SrPbF4 [P4/mmm, tetragonal] by r2SCAN => E_g (r2SCAN, no SOC) 4.75 eV
NaAgGa2S4 [I-4, tetragonal] by r2SCAN => E_g (r2SCAN, no SOC) 2.23 eV
NaSn2 [C2/m, monoclinic] by r2SCAN => E_g (r2SCAN, no SOC) 0.08 eV
C14H19IN2 [P-1] by r2SCAN => E_g (r2SCAN, no SOC) 3.81 eV
hexagonal ZnTe [P63mc, hexagonal] by r2SCAN => E_g (r2SCAN, no SOC) 1.91 eV; vs experimental value: ZnTe (P63mc): band gap = 2.3 eV (nanostructure, micro-photoluminescence of single nanowires at room temperature)
Ca8AuBi5 [I-4, tetragonal] by r2SCAN => E_g (r2SCAN, no SOC) 0.72 eV
C10H18N2S2 [C2/c, monoclinic] by r2SCAN => E_g (r2SCAN, no SOC) 1.85 eV
spinel CdIn2S4 by r2SCAN => E_g (r2SCAN, no SOC) 1.76 eV; vs experimental value: band gap = 2.3 eV (thiospinel, powder, UV-vis/NIR diffuse reflectance)
C4H6PtS6 [P21/c, monoclinic] by r2SCAN => E_g (r2SCAN, no SOC) 1.19 eV
SrHF [P4/nmm, tetragonal] by r2SCAN => E_g (r2SCAN, no SOC) 3.27 eV
CeVO4F [C2/m, monoclinic] by r2SCAN => E_g (r2SCAN, no SOC) 1.68 eV
C16H14BrNO2 [P21] by r2SCAN => E_g (r2SCAN, no SOC) 3.86 eV
CuAlCOCl4 [P-1, triclinic] by r2SCAN => E_g (r2SCAN, no SOC) 4.04 eV
Rb4Ca3Cl10 [I4/mmm, tetragonal] by r2SCAN => E_g (r2SCAN, no SOC) 5.74 eV
AgVWO6 [P-31c, trigonal] by r2SCAN => E_g (r2SCAN, no SOC) 0.68 eV
PdPtCl6 [C2/m, monoclinic] by r2SCAN => E_g (r2SCAN, no SOC) 0.58 eV
Ba3Lu2O5Te [P4/mmm, tetragonal] by r2SCAN => E_g (r2SCAN, no SOC) 2.52 eV
Pb(OH)Br [Pnma] by r2SCAN => E_g (r2SCAN, no SOC) 3.61 eV
CsSrGaF6 [P312, trigonal] by r2SCAN => E_g (r2SCAN, no SOC) 6.68 eV
K3Na(SO4)2 [P-3m1, trigonal] by r2SCAN => E_g (r2SCAN, no SOC) 6.37 eV
Ag2CdBr2Cl2 [Pmn21, orthorhombic] by r2SCAN => E_g (r2SCAN, no SOC) 2.04 eV
BaSn4(PO4)6 [R-3, rhombohedral] by r2SCAN => E_g (r2SCAN, no SOC) 4.55 eV
Cs2PbAt2Cl2 [I4/mmm, tetragonal] by r2SCAN => E_g (r2SCAN, no SOC) 2.65 eV
SrSc2Te4 [Pnma, orthorhombic] by r2SCAN => E_g (r2SCAN, no SOC) 0.71 eV